{"formula": "ferrous aluminate spinel", "observed": "volume 9.69 Å³/atom (diffraction)", "xc": "rev-vdW-DF2", "volume [Å³/atom]": 10}